Computed values

- cubic ClNaO<sub>3</sub> in #198: DFT-PBE shear elastic modulus 12.4 GPa, Young's modulus (Y) 32 GPa [experiment: shear modulus = 13.8 GPa (cubic, 298 K, Hill average of single-crystal constants, ultrasonic pulse)]
- tetragonal FeHO<sub>2</sub> in #109: r²SCAN+U net magnetic moment μ 0.00 μB per atom
- α-eucryptite (AlLiO<sub>4</sub>Si): DFT-r2SCAN volume per atom 11.2 Å3/atom [experiment: volume = 11.38 Å³/atom (diffraction)]
- Sr2MnReO6 in I4/mmm: DFT-r2SCAN net magnetic moment μ 0.22 μB per atom [experiment: Sr2MnReO6 (double perovskite, P21/c): saturation moment per atom = 0.28 μB (4.2 K, at 5 T)]
- orthorhombic CuFeSe<sub>2</sub> in #42, element: Fe: PBEsol+U+V (U and V by linear response) maximum local magnetic moment (PBEsol+U+V) 3.55 μB
- rhombohedral Gd<sub>2</sub>HfN<sub>4</sub>U in #160: DFT-r2SCAN shear elastic modulus 123 GPa, Young's modulus (Y) 304 GPa
- MoVFeO7 in R-3: r²SCAN+U average altermagnetic spin splitting 0.000 eV, maximal altermagnetic spin-splitting energy 0.00 eV, current spin polarization along the optimal direction 0.0 %
- rhombohedral CaO<sub>3</sub>Pt in #148: r²SCAN+U volume per atom 12.7 Å3/atom [experiment: CaO3Pt (Cmcm): volume = 11.40 Å³/atom (diffraction)]